Computed values

- CdSrCs2Cl6 in Fm-3m, -0.8% biaxial strain in the (110) plane: r2SCAN+D4 (remark: without LO-TO splitting) ω_max(Γ) 292 cm-1
- Al2CuAsS2 in I-4m2, on the lattice of CuGa2AsS2: N12 (remark: without LO-TO splitting) ω_max(Γ) 447 cm-1
- Cs5H3F2 in C2/m, +2.4% biaxial strain in the (001) plane, other dimensions held: r2SCAN meta-GGA (remark: without LO-TO splitting) ω_max(Γ) 625 cm-1
- In2Ba in Imma, -0.75% biaxial strain in the (001) plane: GGA-PBEsol (remark: without LO-TO splitting) ω_max(Γ) 143 cm-1
- 8H-carborundum: GFN1-xTB (tight binding) (remark: without LO-TO splitting) ω_max(Γ) 778 cm-1 [experiment: SiC (3-layer polytype, F-43m): highest zone-centre phonon = 795 cm⁻¹ (Raman)]
- Cu3Ti-type SnCu3: r2SCAN meta-GGA (remark: without LO-TO splitting) ω_max(Γ) 220 cm-1
- SnSrSeO6 in P312: r2SCAN meta-GGA (remark: without LO-TO splitting) ω_max(Γ) 681 cm-1
- TiW2Ta3 in P3m1: EAM (force field) (remark: without LO-TO splitting) ω_max(Γ) 255 cm-1
- TlKGeCl6 in F-43m: HSE06 hybrid DFT (remark: without LO-TO splitting) ω_max(Γ) 319 cm-1
- Mo3Hf in P4/mmm: GGA-PBEsol (remark: without LO-TO splitting) ω_max(Γ) 245 cm-1
- NiCuTe in F-43m, -1% biaxial strain in the (001) plane: HSE06 hybrid DFT (remark: without LO-TO splitting) ω_max(Γ) 222 cm-1
- GeGaSbSe in P3m1: r2SCAN+D3(BJ) (remark: without LO-TO splitting) ω_max(Γ) 297 cm-1
- SnNi2Au2Sb in I4mm: SevenNet-l3i5 (machine-learned potential) (remark: without LO-TO splitting) ω_max(Γ) 175 cm-1
- ordered Cd0.5Mg0.5Se0.5Te0.5 in I2_12_12_1: r2SCAN meta-GGA (remark: without LO-TO splitting) ω_max(Γ) 271 cm-1
- Co2RuNb in P4/mmm, +3% shear strain between [001] and [110]: HSE06 hybrid DFT (remark: without LO-TO splitting) ω_max(Γ) 266 cm-1
- Cs2SeCl4Br2 in I4/mmm, +1.5% biaxial strain in the (001) plane: r2SCAN meta-GGA (remark: without LO-TO splitting) ω_max(Γ) 258 cm-1
- Ag2RuSc3 in P4/mmm, -1% uniaxial strain along [001]: r2SCAN meta-GGA (remark: without LO-TO splitting) ω_max(Γ) 294 cm-1
- Al2Ni in Fm-3m: vdW-DF (remark: without LO-TO splitting) ω_max(Γ) 286 cm-1
- AlNaAsH in P6_3mc: PET-MAD-S 1.6 (machine-learned potential) (remark: without LO-TO splitting) ω_max(Γ) 1656 cm-1
- NbSe4 in P4/mcc: GGA-PBEsol (remark: without LO-TO splitting) ω_max(Γ) 272 cm-1
- Lu2Ba2O5 in P4/mmm, +3% biaxial strain in the (001) plane, other dimensions held: GGA-PBEsol (remark: without LO-TO splitting) ω_max(Γ) 713 cm-1
- SnTiBa2S6 in Fm-3m: HSE06 hybrid DFT (remark: without LO-TO splitting) ω_max(Γ) 432 cm-1
- ordered In0.4Sc0.2Al0.4N in R3m, on the lattice of In2GaAl2N5: GGA-PBEsol (remark: without LO-TO splitting) ω_max(Γ) 832 cm-1
- ordered Hg0.2Zn0.8S0.2Te0.8 in R3m, +0.5% uniaxial strain along [1-100]: r2SCAN meta-GGA (remark: without LO-TO splitting) ω_max(Γ) 305 cm-1